monoclinic Co₃Pd₂Ni₃ [Pm, no. 6] by DFT-PBE → theoretical band gap E_g 0.0 eV
SrV2As2O10 [Fdd2] by DFT (r2SCAN) → maximum spin magnetic moment on a single atom 1.090 Bohr magnetons
monoclinic MgHg₃Zn₄S₈ [Pm, no. 6] by DFT-PBEsol → minimum first-shell coordination distance d_min of Zn 2.307 Å, longest center-to-vertex distance in the Zn coordination polyhedron 2.393 Å
monoclinic Na₂PbO₂ [C2/c, no. 15] by revPBE → theoretical band gap E_g 2.0 eV
tetragonal ZrSiS [P4/nmm, no. 129] by optB88-vdW → shear modulus (VRH average) 88.60 GPa, Young's modulus E in the Hill approximation 216.5 GPa, single-crystal elastic constant C11 251.0 GPa, single-crystal elastic constant C12 72.08 GPa, single-crystal elastic constant C13 77.78 GPa, single-crystal elastic constant C33 213.0 GPa
calcite-type InBO₃, -1% biaxial strain in the (0001) plane by HSE06@PBE → theoretical band gap E_g 4.7 eV; vs experimental value: unstrained InBO3 (R-3c): band gap 5.4 eV (powder)
hexagonal ordered WSe₀.₅Te₁.₅ [P-6m2, no. 187], P3m1 order with 0% unlike pairs by rev-vdW-DF2 → m_e* 0.46 m_e
hcp Cd [P6₃/mmc, no. 194] by DFT (LDA) → lowest optical-branch frequency at the BZ center (negative for an imaginary mode) 38.80 cm-1
Ge3Sn [P3m1] by LAK → cell volume per atom 28 A^3/atom
trigonal InGaAlP₃ [P3m1, no. 156] by DFT-PBEsol → cell volume per atom 22 A^3/atom
alpha-MnS [Fm-3m] by SevenNet-l3i5 (machine-learned potential) (remark: not the ground state) → shear modulus (VRH average) 40.38 GPa, Young's modulus E in the Hill approximation 95.39 GPa, single-crystal elastic constant C11 119.7 GPa, single-crystal elastic constant C12 14.95 GPa, single-crystal elastic constant C44 33.91 GPa, Poisson's ratio (Voigt–Reuss–Hill average) 0.181; vs experimental value: C11 143 GPa (NaCl structure), C12 74 GPa (NaCl structure), C44 52 GPa (NaCl structure)
Tb2Ni6Ge5 [I4/mmm] by DFT-PBE → heat of formation -0.6 eV atom⁻¹
orthorhombic W₂MoSi₆ [C222, no. 21] by r2SCANh → theoretical band gap E_g 0.4 eV
TiReSe3Te [P3m1], at 6 GPa by DFT-PBEsol → D(E) averaged from about 0.2 eV below to about 0.2 eV above E_F 0.766 states/eV per atom
trigonal ReSSe [P-3m1, no. 164], +1% biaxial strain in the (0001) plane by PBE+D3(BJ) → cell volume per atom 18 A^3/atom
monoclinic ordered Hf₀.₂₅Ti₀.₇₅O₂ [C2/m, no. 12], -0.75% uniaxial strain along [001] by DFT (r2SCAN) (remark: doubtful) → m_e* 0.98 m_e